First-principles data

SiC (space group P63/mmc), at 2 GPa by LDA (VWN) -> calculated minimum direct energy gap 0.661 eV [experiment: SiC (3C, F-43m) at ambient pressure: smallest direct gap 6.0 eV (298 K)]
2H beta-GaSe, +1.6% biaxial strain in the (0001) plane by PBE+D3(BJ) -> calculated minimum direct energy gap 0.486 eV [experiment: unstrained GaSe (P63/mmc): smallest direct gap 1.97 eV (powder, diffuse reflectance)]
Mg8S7Se (space group P3m1), +0.5% uniaxial strain along [1-100] by HSE06@PBE -> calculated minimum direct energy gap 3.506 eV
tetragonal PbCaTi2O6 (space group P4/mmm, tetragonal) by HSEsol -> calculated minimum direct energy gap 3.421 eV
clausthalite (PbSe), +2% uniaxial strain along [110] by GW (G₀W₀@PBEsol) -> calculated minimum direct energy gap 0.703 eV [experiment: unstrained PbSe (rocksalt, Fm-3m): smallest direct gap 0.29 eV (300 K, direct)]
Ta2O5 (space group Pmmn) by PBE -> calculated minimum direct energy gap 3.049 eV [experiment: Ta2O5 (Amm2): band gap 4.0 eV (powder, diffuse reflectance)]
trigonal GaAlN2 (space group P3m1, trigonal), +3.6% biaxial strain in the (0001) plane, other dimensions held by PBEsol -> calculated minimum direct energy gap 1.960 eV
trigonal Ga4TeSe2S (space group P3m1, trigonal), -3.6% biaxial strain in the (0001) plane by HSE06@PBE -> calculated minimum direct energy gap 1.214 eV